Calculated properties

DFT-PBE run on NiAs-type MoN (P6₃/mmc), uniaxial strain ∥ [1-100]: -0.75% finished: DOS near EF (about ±0.2 eV) = 0.485 states/eV per atom, Fermi velocity averaged over the Fermi surface = 6.750 10⁵ m/s, strain energy Es = 0.866 meV per atom, axial stress under uniaxial loading (tensile positive) = -3.624 GPa
MS2 run on K2Na2PBr (P4mm) (remark: doubtful: it includes the strain energy of another functional's geometry) finished: E_form = -0.81 eV/atom
DFT-r2SCAN run on TaVO₅ (P2₁/m), -3% equibiaxial strain in (010) finished: atomic volume = 12.4 Å³/atom [measured: unstrained TaVO5 (Pnma): volume 16.19 Å³/atom (diffraction)]
DFT-PBEsol run on ordered Hf₀.₅Zr₀.₅O₂ (Pc), at 7.5 GPa finished: electron effective mass = 1.46 m_e
PBEsol+D3(BJ) run on Cd₇S₄Se₃ (R3m) finished: electron effective mass = 0.09 m_e
r²SCAN+D3(BJ) run on NbReS₂Se₂ (P-6m2) finished: D_calc = 6.973 g/cm3, mean distance to the closest neighbouring atom = 2.489 Å, cell length a = 3.349 Å, unit cell dimension c = 12.28 Å, average nearest-neighbor distance at the 6-coordinate Nb site = 2.573 Å
DFT-PBEsol run on FePtNi₂ (R-3m), uniaxial strain ∥ [0001]: -0.5% finished: net magnetization = 1.06 μ_B/atom
DFT-PBE run on ordered Ge₀.₂₅Si₀.₇₅ (P3m1) finished: atomic volume = 21.1 Å³/atom
SevenNet-0 (machine-learned potential) run on NaInO₂ (R-3m) finished: atomic volume = 15.7 Å³/atom
DFT-PBEsol run on Na₂Zn₂CS (P4mm) finished: electron effective mass = 0.16 m_e
DFT-PBEsol run on ordered SnSe₁.₅Te₀.₅, atomically thin sheet (remark: doubtful) finished: WF = 5.59 eV
WC run on WTe₂, atomically thin sheet, uniaxially strained in-plane by +4%, normal to a shortest lattice vector, remaining dimensions unchanged finished: WF = 4.46 eV